Simulation summary

| Compound | Space group | System | experiment | Functional | Remark | Result |
|---|---|---|---|---|---|---|
| NbW3Se7Te | P3m1 | +1.5% uniaxial strain along [1-100] | - | HSE12 | - | theoretical VBM–CBM gap 0.00 eV |
| orthorhombic FeNi2B | No. 62 | - | - | PET-OMat-S (machine-learned potential) | - | B_0 218 GPa |
| LiNbO3-type TiMnO3 | - | ε_biax = -2.4% in the (0001) plane | unstrained TiMnO3 (R-3): volume 10.89 Å³/atom (diffraction) | MACE-MPA-0 (machine-learned potential) | - | volume 11.2 Å^3/atom |
| Ta2MnRu3 | P4/mmm | - | - | WC | - | net magnetic moment μ 0.73 μB/atom |
| V2NiAl2B2 | Cmmm | -1% biaxial strain in the (001) plane | - | MACE-MPA-0 (machine-learned potential) | - | strain energy per atom 2.270 meV/atom; ⟨σ_∥⟩ (tension positive) -3.392 GPa |
| tetragonal Nb8Au | No. 139 | ε_biax = -2% in the (001) plane | - | DFT-r2SCAN | - | strain component in the direction normal to (001) 2.270 % |
| rhombohedral Pb2CaB6O12 | No. 148 | under biaxial strain of -2.25% in the (0001) plane, other dimensions fixed | - | r2SCAN+rVV10 | - | m_e* 1.89 m0 |
| BiSb2Te3 | P-3m1 | - | - | DFT-PBEsol | doubtful: it includes the strain energy of another functional's geometry | formation energy per atom -0.13 eV atom⁻¹ |
| tetragonal CoIrAl2 | No. 139 | - | - | revTPSS | - | DOS near E_F (about ±0.2 eV) 0.426 states/eV per atom |
| hexagonal CaPdO3 | No. 194 | - | - | DFT-r2SCAN | - | hole eff. mass (directional harmonic avg.) 2.033 m0 |
| tetragonal Co4Cu3 | No. 139 | uniaxial strain ε = -3% along [100] | - | DFT-PBEsol | - | volume 10.7 Å^3/atom |
| SrHfSe3 | Cmcm | - | - | M08-SO | - | theoretical VBM–CBM gap 3.25 eV |